{"formula": "Cu2 Ga7 Sr3(100) surface", "sg": "C2/m", "case": "13.7 Å thick film", "xc": "DFT-PBEsol", "theoretical band gap [eV]": 0.00}
{"formula": "Ag1 In5 Ni2 Pd2(11-20) surface", "sg": "P3m1", "case": "6.6 Å thick film", "xc": "DFT-PBEsol", "theoretical band gap [eV]": 0.00}
{"formula": "Ca6Pt5Au", "sg": "Immm", "case": "(001) surface, 22.0 Å film", "xc": "DFT-HSE06", "theoretical band gap [eV]": 0.00}
{"formula": "Ru3PtGa4", "sg": "R-3m", "case": "(10-10) surface, 4.9 Å film", "xc": "DFT-HSE06", "theoretical band gap [eV]": 0.00}
{"formula": "YZnGa3", "case": "(100) film, about 8 Å thick, with Sn for the outermost Ga", "xc": "DFT-HSE06", "theoretical band gap [eV]": 0.00}
{"formula": "Cd3 Se2 Te1(010) surface", "sg": "Imm2", "case": "13.2 Å thick film", "xc": "DFT-PBEsol", "theoretical band gap [eV]": 0.96}
{"formula": "Ga2 In1 N6 Sc2 Y1", "sg": "Amm2", "xc": "evGW0@r2SCAN", "theoretical band gap [eV]": 0.70}
{"formula": "La1 Rh1 Sr2", "sg": "R3m", "xc": "DFT-HSE06", "theoretical band gap [eV]": 0.00}
{"formula": "Cu2 Hf2 Pd1", "sg": "P4/mbm", "xc": "r2SCAN+D3(BJ)-ATM", "theoretical band gap [eV]": 0.00}
{"formula": "Ga3 Ni1 Sn2 Y3", "sg": "P-62m", "xc": "HSE03", "theoretical band gap [eV]": 0.00}
{"formula": "Ir1 O4 Ta1(100) surface", "sg": "C2/m", "case": "11.9 Å thick film", "xc": "HISS+SOC", "theoretical band gap [eV]": 3.71}
{"formula": "Be1 Mg1 Se2(110) surface", "sg": "I-42d", "case": "6.0 Å thick film", "xc": "DFT-r2SCAN", "theoretical band gap [eV]": 2.93}
{"formula": "Cd1 Ge1 In2 N4", "sg": "I-42m", "xc": "BLYP+D3", "theoretical band gap [eV]": 0.00}
{"formula": "Ge1 Li2 S4 Sr1(100) surface", "sg": "I-42m", "case": "9.8 Å thick film", "xc": "SOGGA", "theoretical band gap [eV]": 2.39, "experimental value": "bulk Ge1 Li2 S4 Sr1 (I-42m): band gap = 3.75 eV (powder, optical absorption edge)"}
{"formula": "Hf4 Mn1", "sg": "I4/m", "xc": "MS-B86bl", "theoretical band gap [eV]": 0.00}
{"formula": "TaNi5", "sg": "C2/m", "case": "(100) surface, 15.2 Å film", "xc": "OFR2", "theoretical band gap [eV]": 0.00}
{"formula": "K1 P1 Zn1(11-20) surface", "sg": "P6_3/mmc", "case": "4.0 Å thick film", "xc": "DFT-HSE06", "theoretical band gap [eV]": 1.90}
{"formula": "Ag3 P1 Te4(100) surface", "sg": "Pmn2_1", "case": "8.6 Å thick film", "xc": "DFT-HSE06", "theoretical band gap [eV]": 1.61}
{"formula": "Ir2 La1 Mg4(100) surface", "sg": "P4_2/mnm", "case": "4.2 Å thick film", "xc": "DFT-HSE06", "theoretical band gap [eV]": 0.00}
{"formula": "gray As", "case": "2D sheet, 2-layer slab", "xc": "GAM", "theoretical band gap [eV]": 1.07, "experimental value": "bulk As (grey amorphous): band gap = 1.2 eV (300 K)"}
{"formula": "Ca2 Zn3(100) surface", "sg": "Immm", "case": "6.6 Å thick film", "xc": "HSEsol", "theoretical band gap [eV]": 0.00}
{"formula": "In7 Te4 Tl1", "sg": "Cm", "xc": "DFT-r2SCAN", "theoretical band gap [eV]": 0.00}
{"formula": "Al3 Co4 Fe1", "sg": "P4/mmm", "xc": "DFT-HSE06", "theoretical band gap [eV]": 0.00}
{"formula": "BaMg2AuAg", "sg": "I4mm", "case": "(100) surface, 6.7 Å film", "xc": "HSEsol", "theoretical band gap [eV]": 0.00}
{"formula": "Al3 Sc5(110) surface", "sg": "P4/mmm", "case": "4.4 Å thick film", "xc": "DFT-HSE06", "theoretical band gap [eV]": 0.00}
{"formula": "Ag1 Hg2 In1 Se4", "sg": "I-42m", "xc": "mBEEF", "theoretical band gap [eV]": 0.00}
{"formula": "Mo1 O5 Rh1", "sg": "Pmma", "xc": "DFT-HSE06", "theoretical band gap [eV]": 0.00}
{"formula": "S4 Sb6 Te5", "sg": "C2/m", "xc": "r2SCAN+D3(BJ)", "theoretical band gap [eV]": 0.50}
{"formula": "MnNiGe", "sg": "Cmcm", "xc": "DFT-HSE06", "theoretical band gap [eV]": 0.00}
{"formula": "MgY4In3", "case": "(100) film, about 10 Å thick ({110} on the underlying cubic axes), with Ga for the outermost In", "xc": "DFT-r2SCAN", "theoretical band gap [eV]": 0.00}
{"formula": "Ca1 In1 N1 Sr1", "sg": "Cmcm", "xc": "DFT-PBEsol", "theoretical band gap [eV]": 0.00}
{"formula": "Ag1 Cl3 Co1", "sg": "Cmc2_1", "case": "2D sheet, 2-layer slab", "xc": "HISS", "remark": "not the ground state", "theoretical band gap [eV]": 4.39}